EAM (force field) gives Fe7Co [Im-3m, #229] ((001) in-plane biaxial strain of +1%) a volume of 11.7 Å³/atom. LDA gives HfS2 [Fm-3m, #225] a volume of 19.0 Å³/atom. PBE predicts that GeSi2O6 [C2] has a volume of 13.2 Å³/atom. r²SCAN gives NiGe2 [Cmce, #64] ((001) in-plane biaxial strain of -2%) a volume of 14.4 Å³/atom. PET-MAD-S 1.6 (machine-learned potential) gives ordered W0.25Mo0.75C [Imm2, #44] a volume of 10.4 Å³/atom. PBEsol gives ordered Ta0.5Nb0.5P [Imm2, #44] ((001) in-plane biaxial strain of -1.6%) a volume of 15.3 Å³/atom. GFN1-xTB (tight binding) gives SiSn [R3m] a volume of 27.5 Å³/atom. SevenNet-0+D3(BJ) (machine-learned potential) predicts that wurtzite CdSe has a volume of 28.8 Å³/atom. As measured, it has a volume of 28.05 Å³/atom (diffraction). PBE predicts that ordered CdSe0.5Te0.5 [P3m1, #156] has a volume of 33.1 Å³/atom. PBEsol predicts that AgCu2I3 [I-4m2, #119] has a volume of 28.3 Å³/atom. PBEsol gives Bi [Pm-3m, #221] (at 10 gigapascals) a volume of 29.2 Å³/atom. In experiments on Bi (R-3m) at ambient pressure, the volume is 34.99 Å³/atom (4 K, diffraction). PET-MAD-S 1.6 (machine-learned potential) gives IrCoPtSi6 [P3m1, #156] (at 4.5 gigapascals) a volume of 14.2 Å³/atom. MACE-MPA-0+D3(BJ) (machine-learned potential) gives LiBiO2 [P4mm, #99] a volume of 14.4 Å³/atom. Experimentally, LiBiO2 (Ibam) has a volume of 14.51 Å³/atom (diffraction). MACE-MPA-0 (machine-learned potential) gives TaNb3CrN5 [R3m, #160] (at 4 gigapascals) a volume of 10.3 Å³/atom. SevenNet-0+D3(BJ) (machine-learned potential) gives CdSnSiGeO7 [P1] a volume of 12.7 Å³/atom. MACE-MPA-0 (machine-learned potential) predicts that CaCoSi2O6 [C2/c] (+1% uniaxial strain along [010]) has a volume of 11.7 Å³/atom. In the lab, unstrained CaCoSi2O6 (C2/c) shows a volume of 11.09 Å³/atom (diffraction).